Calculated properties

Formula, Symmetry, Functional, Mean atomic volume [Å³/atom], experiment
SrTe2Cl, Cmcm, r2SCAN+rVV10, 30, -
Li2Mg(CN2)2, P-3m1, HSE06, 11, -
Na2ZnSiTe4, I-4, r2SCAN+rVV10, 32, -
K2SnAs2S6, P-3, r2SCAN, 26, "volume = 25.59 Å³/atom (293 K, diffraction)"
CaBiS2Cl, C2/m, r2SCAN+rVV10, 26, -
YBi2O3Cl3, P21/m, r2SCAN+D4, 18, -
BaTaNF4, P4, r2SCAN, 16, -
Na3SrAu, P4mm, r2SCAN+rVV10, 33, -